Computed values

r2SCAN meta-GGA run on Ni2In-type Co2Ge finished: mean density of states in a window of roughly ±0.2 eV centred on E_F = 0.897 states/eV per atom
LAK run on orthorhombic ordered W0.5Mo0.5 [Cmmm, no. 65] finished: mean density of states in a window of roughly ±0.2 eV centred on E_F = 0.446 states/eV per atom
r2SCAN meta-GGA run on rhombohedral Au2 Cu1 Sn3 [R-3c, no. 167], external pressure of 1.5 GPa finished: atomic volume = 21 A^3/atom
DFT (PBE) run on Mo1 Nb2 S8 W1, two-dimensional crystal, in-plane ε_xx = ε_yy = +0.5% finished: workfunction = 5.8 eV
DFT (PBEsol) run on trigonal Al1 N1 P2 Sb2 [P3m1, no. 156] finished: atomic volume = 21 A^3/atom
r2SCAN meta-GGA run on PbZrO3 [Amm2], -2.4% uniaxial strain along [100] finished: directional harmonic mean hole mass ⟨1/m_h*⟩⁻¹ = 0.594 mₑ
DFT-LDA run on Mg2PbPBr3 [P4/mmm] finished: volumetric mass density = 4.937 g/cc, average nearest-neighbor distance = 2.803 Å, a-axis lattice constant = 5.606 Å, cell length c = 5.636 Å, avg. NN distance at the Pb site (6 neighbors) = 2.808 Å
DFT (PBE) run on orthorhombic ordered Sn0.3Si0.7 [Imm2, no. 44] (remark: doubtful) finished: m_e* = 0.27 mₑ
PET-OMat-S (machine-learned potential) run on cubic GeTe [Fm-3m] finished: atomic volume = 27 A^3/atom; vs observed: volume = 26.81 Å³/atom (diffraction)
DFT (PBEsol) run on tetragonal Al1 La2 O6 Sc1 [P4/mmm, no. 123], external pressure of 5 GPa finished: a-axis lattice constant = 5.437 Å, cell length c = 3.908 Å, volumetric mass density = 6.407 g/cc, average nearest-neighbor distance = 2.048 Å, minimum first-shell coordination distance d_min of Al = 1.835 Å, longest Al–X distance (X = first-shell neighbor) = 1.954 Å
MACE-MPA-0 (machine-learned potential) run on orthorhombic Al2 As3 Ga1 In1 N1 [Amm2, no. 38] finished: formation energy per atom = -0.2 eV atom⁻¹
DFT (PBEsol) run on tetragonal Cr1 N2 Ti1 [P4/mmm, no. 123], +2.4% [001] uniaxial strain finished: average lateral strain = -0.369 %
PET-OMat-S (machine-learned potential) run on rutile HfO2 [P42/mnm, no. 136] finished: lowest optical phonon frequency at Γ (imaginary shown as negative) = 94.22 cm⁻¹
PBE+U run on tetragonal Co2 F8 La1 [I-42m, no. 121] finished: atomic volume = 13 A^3/atom
PBE+D3(BJ) run on trigonal ordered NbSe1.5Te0.5 [P3m1, no. 156], -2% biaxial strain parallel to (0001) finished: relative change in the (0001) interplanar spacing = 0.948 %
LAK run on hexagonal ordered CdS0.5Se0.5 [P63mc, no. 186] (remark: doubtful: it includes the strain energy of another functional's geometry) finished: formation energy per atom = -0.8 eV atom⁻¹